DFT results

Compound & Symmetry & Case & Theory & Remark & Result & lab value \\
\hline
BaSrZrSnO6 & F-43m & - & HSE06@PBE & - & computed band gap 6.12 eV & - \\
TiW & R-3m, No. 166 & - & GGA-PBE & doubtful: it includes the strain energy of another functional's geometry & formation energy 0.26 eV/atom & - \\
CaGa4O7 & C2/c, No. 15 & +2% biaxial strain in (001), no Poisson relaxation & PBE+D3 & - & mean electron effective mass 0.35 m_e & - \\
CuPt-ordered InP0.5As0.5 & - & - & PET-OMat-S+D3(BJ) (machine-learned potential) & - & volume 27.0 Å³/atom & - \\
C7Gd3Re & Cmcm, No. 63 & - & PBE+U & - & net magnetic moment 1.91 μB/atom & - \\
ReSe2SnTe2 & Pm, No. 6 & under 3 GPa & r2SCAN+rVV10 & - & longest distance from Sn to its first shell of neighbours 3.027 Å; change in volume -6.657 % & - \\
Pb2CGe & P-6m2 & - & rev-vdW-DF2 & - & density of states within about 0.2 eV of the Fermi level 0.845 states/eV per atom & - \\
GeN2Zn & P3m1, No. 156 & - & PBE+D3 & without LO-TO splitting & highest zone-center phonon frequency 728 cm-1 & GeN2Zn (Pna21): highest zone-centre phonon = 785.9 cm⁻¹ (single crystal, polarized micro-Raman) \\
N3Nb2V & P-3m1, No. 164 & under 1.5 GPa & GGA-PBEsol & - & volume 9.8 Å³/atom & - \\
ordered MoS0.75Se0.75Te0.5 & P3m1, No. 156 & - & PBE+D3(BJ) & - & formation energy -0.67 eV/atom & - \\
Sc5InN6 & P2/m & - & r²SCAN & doubtful & static dielectric constant 45.4 & - \\
AgGaSSe & - & sheet, on the lattice of InGaSSe & BLYP & doubtful & work function 5.18 eV & - \\